Calculated properties

| crystal | symmetry | system | theory | remark | result | experiment |
|---|---|---|---|---|---|---|
| MgIrZn | Imma, No. 74 | - | DFT-HSE06 | - | computed bandgap energy 0.00 eV | - |
| MgNiP | I4/mmm, No. 139 | - | DFT-PBEsol | - | in-plane ρ_0 × λ (⊥ c) 15.33 10⁻¹⁶ Ω m²; c-axis resistivity scaling figure of merit (ρ_0λ) 32.18 10⁻¹⁶ Ω m²; Poisson's ratio (Voigt–Reuss–Hill average) 0.283; longitudinal acoustic velocity (polycrystalline average) 6.494 km/s; transverse sound velocity v_t of the polycrystalline aggregate 3.573 km/s; Θ_D (elastic) 493.6 K | - |
| 10H-carborundum | P3m1, No. 156 | external pressure of 12 GPa | GFN1-xTB (tight binding) | - | cell volume per atom 10.7 Å³ per atom | SiC (P3m1) at ambient pressure: volume 10.34 Å³/atom (diffraction) |
| Cd2Br5Cl | C2 | - | DFT-PBEsol | - | mean interatomic distance between bromine and its 2 nearest neighbouring atoms 2.578 Å; mean interatomic distance between chlorine and its 2 nearest neighbouring atoms 2.481 Å | - |
| Ga7P2As3Sb2 | R3m | - | GFN1-xTB (tight binding) | - | cell volume per atom 24.9 Å³ per atom | - |
| KLiSnS2 | C2/m, No. 12 | external pressure of 3 GPa | DFT-HSE06 | - | frequency of the lowest Γ-point optical mode (negative values denote imaginary frequencies) 28.52 cm^-1 | - |
| Ba3Ga2O6 | I4/mmm | - | DFT-PBEsol | - | static dielectric constant 19.4 | - |
| ZrTa3Si4Te4 | I4mm, No. 107 | (001) in-plane biaxial strain of -1.2% | rVV10 | without LO-TO splitting | highest optical phonon frequency at Γ 422 cm^-1 | - |
| InSb3P2As2 | Cm, No. 8 | constrained to the InGa3P2As2 lattice | DFT-PBEsol | without LO-TO splitting | highest optical phonon frequency at Γ 231 cm^-1 | - |
| Hg2Zn | P-3m1, No. 164 | - | DFT-r2SCAN | doubtful: it relaxed to a cell whose proportions differ from the given one's by over 8% | incompressibility 38 GPa | - |
| MgCN2 | R-3m | at 16 GPa | DFT-r2SCAN | - | m_h* (harmonic average over directions) 1.046 m₀ | - |
| ordered ScSe0.5S0.5 | R-3m, No. 166 | - | DFT-r2SCAN | - | ab-plane electron-phonon resistivity at 300 K 37.99 uOhm cm; phonon-induced electrical resistivity in the c direction at 300 K 99.40 uOhm cm; λ 0.509; electron mean free path (EMFP) at 300 K 3.821 nm | - |
| WRe3S6Te2 | P3m1 | - | rVV10 | - | formation enthalpy -0.27 eV atom⁻¹ | - |
| ordered In0.4Al0.6N | R-3m, No. 166 | - | DFT-PBEsol | - | computed minimum vertical band gap 2.329 eV | - |
| LiAgAl2Se4 | I-42m, No. 121 | - | DFT-HSE06 | - | cell volume per atom 23.8 Å³ per atom | - |
| GeSi2 | I41/amd | - | PET-MAD-S 1.6 (machine-learned potential) | - | cell volume per atom 20.9 Å³ per atom | - |